La2SnTe (C2/c, monoclinic); HSE; calculated band gap: 0.00 eV
Ca2In2La2N (I4/mmm, tetragonal); HSE; calculated band gap: 0.00 eV
Cu2SnSe2S (Cc); HSE; calculated band gap: 0.43 eV
lakargiite (CaO3Zr); HSE; calculated band gap: 5.68 eV
CuHfKSe3 (Cmcm, orthorhombic); HSE; calculated band gap: 1.15 eV; vs measured: CuHfKSe3 (P21/m): band gap 1.3 eV (powder, diffuse reflectance)
Ca2DyO6Ta (P21/c, monoclinic); r²SCANh (remark: 4f levels left out); calculated band gap: 5.46 eV
double perovskite GeLa2MgO6; HSE; calculated band gap: 6.12 eV
Bi2FeNaO6 (R3, rhombohedral); r²SCAN+U; calculated band gap: 0.97 eV
Ga2SSe (P-3m1, trigonal); TASK; calculated band gap: 2.41 eV
Cu2MgSiTe4 (I-42m); HSE06 with spin-orbit coupling; calculated band gap: 1.35 eV
AlCuSSe (I212121, orthorhombic); r²SCANh; calculated band gap: 2.57 eV
Lu2Te3 (Fddd, orthorhombic); HSEsol; calculated band gap: 1.01 eV